First-principles data

body-centered cubic molybdenum, -0.5% uniaxial strain along [110] by r2SCAN → ρ_calc 10.22 g/cm3, average nearest-neighbour interatomic distance 2.719 Å, shortest Mo nearest-neighbour distance 2.719 Å, d_max from Mo to its first coordination shell 2.732 Å, average transverse strain 0.152 %; vs expt.: unstrained Mo (cubic, Im-3m): density = 10.2 g/cm³
La2LuY3Bi6 (C2/m) by r2SCAN → ρ_calc 8.255 g/cm3, average nearest-neighbour interatomic distance 3.179 Å, a-axis lattice constant 7.863 Å, lattice parameter b 13.62 Å, c-axis length 7.867 Å, conventional-cell β 109.5 deg
AgInNi2Sb (No. 156) by r2SCAN → ρ_calc 9.021 g/cm3, average nearest-neighbour interatomic distance 2.605 Å, a-axis lattice constant 4.232 Å, c-axis length 5.480 Å, Ag-site bond length averaged over the 11 nearest neighbours 2.870 Å
cadmium metasilicate (No. 72) by r2SCAN → ρ_calc 4.688 g/cm3, average nearest-neighbour interatomic distance 1.735 Å, a-axis lattice constant 9.498 Å, lattice parameter b 9.850 Å, c-axis length 5.709 Å, Cd-site bond length averaged over the 4 nearest neighbours 2.171 Å; vs expt.: CdSiO3 (orthorhombic): density = 4.93 g/cm³ (298 K)
C3GeSi4 (No. 215), -0.8% biaxial strain in the (001) plane by r2SCAN → ρ_calc 3.664 g/cm3, average nearest-neighbour interatomic distance 1.987 Å, shortest C nearest-neighbour distance 1.958 Å, d_max from C to its first coordination shell 1.961 Å, lattice strain Δd/d0 of the (001) planes 0.547 %
BrCaClCs2I2 (No. 71) by r2SCAN → ρ_calc 3.716 g/cm3, average nearest-neighbour interatomic distance 3.163 Å, a-axis lattice constant 5.446 Å, lattice parameter b 5.742 Å, c-axis length 19.29 Å, average distance from Cl to its 2 nearest neighbors 2.723 Å
AlPt2Y (No. 166) by r2SCAN → ρ_calc 11.02 g/cm3, average nearest-neighbour interatomic distance 2.686 Å, a-axis lattice constant 4.328 Å, c-axis length 14.10 Å, Pt-site bond length averaged over the 10 nearest neighbours 2.826 Å
InLaS2 (No. 166) by PBEsol → ρ_calc 4.777 g/cm3, average nearest-neighbour interatomic distance 2.950 Å, a-axis lattice constant 4.187 Å, c-axis length 21.83 Å, La-site bond length averaged over the 6 nearest neighbours 2.866 Å
Ag2GaSScSe3 (No. 1) by r2SCAN → ρ_calc 4.915 g/cm3, average nearest-neighbour interatomic distance 2.418 Å, a-axis lattice constant 5.929 Å, lattice parameter b 5.934 Å, c-axis length 7.115 Å, Sc-site bond length averaged over the 4 nearest neighbours 2.545 Å
NaLa2RbTe4 (P2/m) by HSE06 → ρ_calc 4.822 g/cm3, average nearest-neighbour interatomic distance 3.301 Å, a-axis lattice constant 8.126 Å, lattice parameter b 4.693 Å, c-axis length 8.546 Å, conventional-cell β 108.6 deg
Br4Li3Na (No. 221) by PBEsol → ρ_calc 3.493 g/cm3, average nearest-neighbour interatomic distance 2.785 Å, a-axis lattice constant 5.570 Å, average distance from Na to its 6 nearest neighbors 2.785 Å, average distance from Li to its 6 nearest neighbors 2.785 Å
Al5PtTaTi (No. 25) by r2SCAN → ρ_calc 7.451 g/cm3, average nearest-neighbour interatomic distance 2.699 Å, a-axis lattice constant 3.785 Å, lattice parameter b 3.840 Å, c-axis length 8.569 Å, Ta-site bond length averaged over the 12 nearest neighbours 2.828 Å
Ir6NbW (No. 187) by r2SCAN → ρ_calc 20.30 g/cm3, average nearest-neighbour interatomic distance 2.720 Å, a-axis lattice constant 5.529 Å, c-axis length 4.419 Å, Nb-site bond length averaged over the 12 nearest neighbours 2.754 Å
Ag2In2SSe5Zn2 (No. 1) by r2SCAN → ρ_calc 5.430 g/cm3, average nearest-neighbour interatomic distance 2.470 Å, a-axis lattice constant 7.213 Å, lattice parameter b 7.235 Å, c-axis length 7.249 Å, average distance from S to its 4 nearest neighbors 2.444 Å
Ba2CaO5Sr2 (No. 8) by r2SCAN → ρ_calc 5.212 g/cm3, average nearest-neighbour interatomic distance 2.502 Å, a-axis lattice constant 11.71 Å, lattice parameter b 5.274 Å, c-axis length 8.294 Å, conventional-cell β 134.8 deg
AuP3Si2Sr (No. 11) by HSE06 → ρ_calc 4.601 g/cm3, average nearest-neighbour interatomic distance 2.399 Å, a-axis lattice constant 4.666 Å, lattice parameter b 10.40 Å, c-axis length 6.768 Å, conventional-cell β 107.7 deg
Ag2Ni2SbSn (No. 99) by r2SCAN → ρ_calc 9.335 g/cm3, average nearest-neighbour interatomic distance 2.600 Å, a-axis lattice constant 3.846 Å, c-axis length 6.900 Å, Ni-site bond length averaged over the 9 nearest neighbours 2.739 Å
vacancy-ordered double perovskite cesium hexachlorohafnate by r2SCAN → ρ_calc 3.816 g/cm3, average nearest-neighbour interatomic distance 2.728 Å, a-axis lattice constant 10.46 Å, Hf-site bond length averaged over the 6 nearest neighbours 2.450 Å; vs expt.: density = 3.9 g/cm³ (single crystal), a = 10.421 Å (300 K, powder X-ray diffraction)
Ti4Ni3Cu (Pmmm) by r2SCAN → ρ_calc 6.600 g/cm3, average nearest-neighbour interatomic distance 2.568 Å, a-axis lattice constant 3.024 Å, lattice parameter b 4.238 Å, c-axis length 8.463 Å, Ni-site bond length averaged over the 8 nearest neighbours 2.596 Å
magnesium diazide (No. 70) by r2SCAN (remark: doubtful: two programs disagree under PBEsol) → ρ_calc 1.495 g/cm3, a-axis lattice constant 6.651 Å, lattice parameter b 9.236 Å, c-axis length 15.68 Å
Al4Ga3P7 (No. 119) by r2SCAN → ρ_calc 3.099 g/cm3, average nearest-neighbour interatomic distance 2.367 Å, a-axis lattice constant 3.868 Å, c-axis length 38.25 Å, P-site bond length averaged over the 4 nearest neighbours 2.368 Å
AlC2Hf2Zr3 (No. 156) by r2SCAN → ρ_calc 7.984 g/cm3, average nearest-neighbour interatomic distance 2.491 Å, a-axis lattice constant 3.278 Å, c-axis length 15.23 Å, Hf-site bond length averaged over the 3 nearest neighbours 2.279 Å
TaMoC2 (R3m) by PBEsol → ρ_calc 11.73 g/cm3, average nearest-neighbour interatomic distance 2.179 Å, a-axis lattice constant 3.025 Å, c-axis length 16.12 Å, Mo-site bond length averaged over the 6 nearest neighbours 2.192 Å
BeZnSn2N4 (I-4) by r2SCAN → ρ_calc 6.244 g/cm3, average nearest-neighbour interatomic distance 1.905 Å, a-axis lattice constant 4.576 Å, c-axis length 9.345 Å, Sn-site bond length averaged over the 4 nearest neighbours 2.075 Å
Co3PtN (Pm-3m), -1% biaxial strain in the (001) plane by r2SCAN → ρ_calc 11.91 g/cm3, average nearest-neighbour interatomic distance 2.038 Å, shortest Co nearest-neighbour distance 1.876 Å, d_max from Co to its first coordination shell 1.911 Å, lattice strain Δd/d0 of the (001) planes 0.819 %
AgCuSe2SiTe2Zn (No. 1) by HSE06 → ρ_calc 5.484 g/cm3, average nearest-neighbour interatomic distance 2.450 Å, a-axis lattice constant 5.916 Å, lattice parameter b 5.931 Å, c-axis length 7.121 Å, average distance from Se to its 4 nearest neighbors 2.484 Å
O4WZr (No. 7) by r2SCAN → ρ_calc 8.491 g/cm3, average nearest-neighbour interatomic distance 2.045 Å, a-axis lattice constant 5.046 Å, lattice parameter b 5.043 Å, c-axis length 5.332 Å, conventional-cell β 102.2 deg
PbZn5 (No. 155) by PBEsol → ρ_calc 8.086 g/cm3, average nearest-neighbour interatomic distance 2.632 Å, a-axis lattice constant 4.559 Å, c-axis length 18.28 Å, Zn-site bond length averaged over the 12 nearest neighbours 2.996 Å
DyFe2O6 (P-31m) by PBEsol → ρ_calc 6.357 g/cm3, average nearest-neighbour interatomic distance 1.886 Å, a-axis lattice constant 4.834 Å, c-axis length 4.779 Å, Fe-site bond length averaged over the 6 nearest neighbours 1.841 Å
GaMg2Ti (No. 123) by r2SCAN → ρ_calc 3.880 g/cm3, average nearest-neighbour interatomic distance 2.868 Å, a-axis lattice constant 4.056 Å, c-axis length 4.324 Å, Ga-site bond length averaged over the 12 nearest neighbours 2.932 Å
Au4SbSn (No. 123) by r2SCAN → ρ_calc 13.98 g/cm3, average nearest-neighbour interatomic distance 2.760 Å, a-axis lattice constant 3.830 Å, c-axis length 8.322 Å, Au-site bond length averaged over the 10 nearest neighbours 2.989 Å
Cd4HgSe6Zn (No. 8) by r2SCAN → ρ_calc 5.908 g/cm3, average nearest-neighbour interatomic distance 2.587 Å, a-axis lattice constant 22.28 Å, lattice parameter b 4.279 Å, c-axis length 7.434 Å, conventional-cell β 109.4 deg